Computed values

| formula | space group | case | method | remark | result | experiment |
|---|---|---|---|---|---|---|
| IrSbTh | P-62m, #189 | - | DFT (r2SCAN) | - | mass per unit volume 13.01 g/cm³; E_compound − E_competing phases 165 meV/atom; atomization energy per atom 6.09 eV/atom; N(EF) 0.50 per eV per atom | - |
| KNSn | P6_3mc, #186 | - | hybrid DFT (HSE06) | - | calculated energy gap 2.0 eV | - |
| calcium hexafluorotitanate | Fm-3m, #225 | - | DFT (r2SCAN) | - | mass per unit volume 2.40 g/cm³; atomization energy per atom 5.42 eV/atom | - |
| metatitanic acid | Amm2, #38 | - | r²SCAN+D4 | - | enthalpy of formation -2.2 eV/atom | - |
| Li15Cu8Sb6 | R-3m | - | DFT (r2SCAN) | - | magnetization M 0.0 Bohr magnetons per atom | - |
| Bi2LiNaTe4 | R-3m, #166 | - | DFT (r2SCAN) | - | ε∞ 12.83; lowest zone-center optical phonon frequency 25 cm^-1; frequency of the highest optical mode at the Γ point (LO–TO splitting included) 248 cm^-1; average frequency ω_avg of the polar lattice vibrations 54 cm^-1 | - |
| H6Li2Ti | P-62m, #189 | - | DFT (r2SCAN) | - | mass per unit volume 1.82 g/cm³; E_compound − E_competing phases -13 meV/atom; atomization energy per atom 2.83 eV/atom | - |
| Pd2PtH2 | I4/mmm | - | DFT (r2SCAN) | - | magnetization M 0.0 Bohr magnetons per atom | - |
| Ga3Pd7 | C2/m, #12 | - | a learned potential, at 300 K with vibrations, on a structure that the potential relaxed and DFT didn't | - | volume at 300 K from a machine-learned potential including vibrational effects 14.48 Å³ per atom | - |
| PSiTl | P-3m1, #164 | - | optB86b-vdW | - | magnetization M 0.0 Bohr magnetons per atom | - |
| AuCsNa | Cmcm, #63 | - | DFT (r2SCAN) | - | solar-weighted absorptance of a planar surface 70 %; T_vis (daylight, 200 nm thick film) 3 %; plasma frequency anisotropy ωp,mid/ωp,max along the principal axes 0.87 | - |
| Tl2Se3(PF6)2 | P1 | - | r²SCAN+rVV10 | - | calculated min. direct gap 1.97 eV | - |
| dithallium tritelluride | C2/c, #15 | - | DFT (r2SCAN) | - | calculated energy gap 0.9 eV | band gap 0.7 eV (single crystal, conductivity and Hall effect) |
| BiNiZr | F-43m, #216 | - | linear response in r²SCAN | - | λep (r2SCAN) 0.63 | - |
| 1T-tin diselenide | P-3m1, #164 | - | DD-r²SCANH with spin-orbit coupling | - | DD-r2SCANH minimum direct gap minus fundamental gap 0.62 eV | - |
| CuGaO2 | Pna21 | - | r²SCAN+rVV10 with independent particles and HSE06's gap, where absorption reaches 1 per μm | by direct transitions alone, 0.20 eV above the indirect gap | photon energy at which the absorption coefficient reaches 1 μm⁻¹ 1.63 eV | - |
| Br2CaGa2Se2 | P3m1, #156 | - | r²SCAN, averaged at 300 K | - | mean hole effective mass mh* 1.86 m_0 | - |
| NaTlO2 | R-3m | - | DFT (r2SCAN) | - | clamped-ion dielectric constant ε∞ for polaron modeling 4.70; ε_static (polaron model input) 13.3 | - |
| cesium hexafluorobromate | R-3, #148 | - | r²SCAN+rVV10 | - | mass per unit volume 3.99 g/cm³; E_compound − E_competing phases -76 meV/atom; atomization energy per atom 2.59 eV/atom | - |
| AlBiGaSb | R3m, #160 | temperature: 300, grain: 50 | Boltzmann equation in PET-MAD (on a structure that the potential relaxed and DFT didn't) | - | κ-weighted median phonon MFP (MLIP, BTE, 300 K) 463.3 nm; orientationally averaged lattice thermal conductivity κ_lat with grain-boundary scattering (d = 50 nm, T = 300 K, ML potential, BTE) 4.8 W/(m K) | - |
| TiP-type AsHf | - | - | linear response in PBEsol | - | electron-phonon coupling parameter λel-ph 0.21 | - |
| NiAs-type rhodium monotelluride | - | - | r²SCAN+rVV10 | - | magnetization M 0.0 Bohr magnetons per atom | - |
| CoN2Tb | P4/mmm, #123 | - | DFT (r2SCAN) | - | mass per unit volume 8.80 g/cm³; E_compound − E_competing phases 132 meV/atom; N(EF) 0.32 per eV per atom | - |
| B12C2LiNa | Pm, #6 | - | DFT (r2SCAN) | - | static εr 8 | - |